Simulation summary

1. ZrSeTe, two-dimensional (2D) nanosheet: PBE average DOS within approximately ±0.2 eV of the Fermi level 0.205 states/eV per atom, mean in-plane stiffness (2D Young's modulus) 49.20 N/m
2. PbFCl (P63/mmc), -0.5% uniaxial strain along [0001]: SCAN (remark: doubtful) electron band mass 0.42 m_0
3. ordered Ga0.5Al0.5P (P-4m2): PBE (remark: doubtful) electron band mass 0.48 m_0
4. Cu2NF (P-4m2): LDA ΔHf -0.31 eV per atom
5. Sc2BiFeO6 (Cm), +2% biaxial strain in the (001) plane: PBE calculated band gap 1.18 eV
6. Ga2InN3 (R3): PBEsol average volume per atom 12.7 Å³ per atom
7. ordered K0.5Na0.5ZnF3 (Fm-3m), +3% strain along the [001] axis, no transverse cell relaxation: LAK (remark: doubtful) hole conductivity effective mass (directional harmonic mean) 1.162 m_0
8. PtPdSi2 (Pmn21), +1.6% biaxial strain in the (100) plane: PBE average DOS within approximately ±0.2 eV of the Fermi level 0.264 states/eV per atom, E_strain 4.523 meV/atom, average in-plane stress (tensile positive) 2.526 GPa
9. layered TiLiO2: PBE average volume per atom 9.3 Å³ per atom
10. NiMnP (P-62m), (0001) biaxial strain, ε = +1.5%: RPBE net spin moment 0.74 μ_B/atom
11. Ta3Ti3C4N2 (P4mm): r2SCAN (remark: doubtful: it includes the strain energy of another functional's geometry) ΔHf -1.14 eV per atom
12. AlBNAs (R3m), -2.25% biaxial strain in the (0001) plane: PBEsol ε⊥ (normal to the (0001) plane) 0.740 %
13. cubic CaTiO3 (Pm-3m), at 2.5 GPa: LAK average volume per atom 11.6 Å³ per atom; vs experimental value: CaTiO3 (Pnma) at ambient pressure: volume 11.18 Å³/atom (diffraction)
14. MgSc2GeO6 (P21/c): PBEsol softest optical mode frequency at q = 0 (negative if unstable) 107.3 cm-1, relative permittivity εr (electronic contribution, averaged over directions) 4.601, polarization-averaged long-wavelength refractive index 2.145
15. Ga4Li12SO11 (Amm2): PBEsol calculated min. direct gap 1.838 eV
16. Cr4ZnCuO8 (I-4m2), (100) biaxial strain, ε = +3.6%: PBEsol net spin moment 0.02 μ_B/atom